Within PBEsol, Ruddlesden-Popper Sr₃Mn₂O₇ is found to have a largest spin moment on one atom of 2.587 μB.
Within PBE, spinel MgGa₂O₄ (space group No. 227) is found to have a theoretical smallest direct gap of 3.482 eV.
Within PBE, Ti₂SiGe (space group No. 47) is found to have a density of states within about 0.2 eV of the Fermi level of 0.586 states/eV per atom and a mean Fermi velocity of 3.824 10⁵ m/s.
Within GLLB-SC, BiAlO₃ (space group No. 155) is found to have a hole mass (harmonic mean over directions) of 1.107 m_e.
ScAlGaN₃ (space group No. 156) was studied in PBEsol, where its theoretical smallest direct gap equals 1.955 eV.
W₄Se₇Te (space group No. 156) (-1.2% equibiaxial strain in (0001)) was studied in PBE+D3(BJ), where its energy relative to the unstrained cell equals 4.217 meV/atom and its mean in-plane stress, positive in tension equals -2.824 GPa.
Within PET-OMat-S (machine-learned potential), B2 NiAl (space group No. 221) is found to have a shear modulus (Hill average) of 73.48 GPa, a Young's modulus (Hill average) of 190.8 GPa, an elastic constant C11 of 204.5 GPa, an elastic constant C12 of 134.2 GPa and an elastic constant C44 of 119.8 GPa. Experimentally, it has a shear modulus of 71.5 GPa (B2, 298 K), a Young's modulus of 206 GPa (B2), a C11 of 199 GPa, a C12 of 143.2 GPa (B2) and a C44 of 112.1 GPa (single crystal).
SrZn₂Sb₂ (space group No. 164) was studied in LDA (remark: doubtful), where its density of states within about 0.2 eV of the Fermi level equals 0.046 states/eV per atom.
Within PBE, beta-quartz GeO₂ (space group No. 180) (under 6 GPa pressure) (remark: doubtful) is found to have a lattice constant c of 6.016 Å, a mean distance to the nearest neighbour of 1.749 Å and a mean distance from the Ge site to its 4 nearest neighbours of 1.749 Å.
SnZrO₃ (space group No. 221) (Pmmm initial structure) was studied in r2SCAN, where its energy relative to the Pm-3m structure equals 0.00 meV/atom.
Within PBE, RuPdNi₂Ge₄ (space group No. 6) (+2.25% equibiaxial strain in (100)) is found to have a lattice constant a of 5.595 Å, a lattice constant b of 3.355 Å, a lattice constant c of 6.448 Å, a density of 8.442 g/cm³, a mean distance to the nearest neighbour of 2.445 Å and a shortest distance from Ru to its first shell of neighbours of 2.399 Å.
antifluorite Mg2Ge (space group Fm-3m) (at 2 GPa) was studied in r2SCAN, where its lattice constant a equals 6.283 Å, its density equals 3.246 g/cm³, its mean distance to the nearest neighbour equals 2.721 Å, its shortest distance from Mg to its first shell of neighbours equals 2.721 Å, its longest distance from Mg to its first shell of neighbours equals 2.721 Å and its change in volume equals -3.342 %. Experimentally, Mg2Ge (Fm-3m) at ambient pressure has a = 6.378 Å (300 K). Experimentally, Mg2Ge (antifluorite, Fm-3m) at ambient pressure has a density of 3.08 g/cm³.
LaNiZn2 (space group Cmmm) (+1.2% uniaxial strain along [010]) was studied in PBEsol, where its longest distance from La to its first shell of neighbours equals 3.409 Å and its mean transverse strain equals -0.493 %.
Sc₂AlN₃ (space group No. 12) (39% unlike-species pairs, C2/m ordering) was studied in PBEsol, where its energy relative to the C2/m order with 44% unlike pairs equals 2.047 meV/atom.
SnPBr (space group No. 156) (under 0.5 GPa pressure) was studied in r2SCAN+rVV10, where its lattice constant a equals 3.866 Å, its lattice constant c equals 6.110 Å, its density equals 4.821 g/cm³, its mean distance to the nearest neighbour equals 2.679 Å, its shortest distance from P to its first shell of neighbours equals 2.517 Å and its longest distance from P to its first shell of neighbours equals 2.517 Å.
Within MACE-MPA-0+D3(BJ) (machine-learned potential), rock-salt CsBr (space group No. 225) is found to have a formation energy of -2.05 eV/atom. As measured, CsBr (cubic, Pm-3m) has a formation enthalpy of -405.4 kJ/mol (298 K).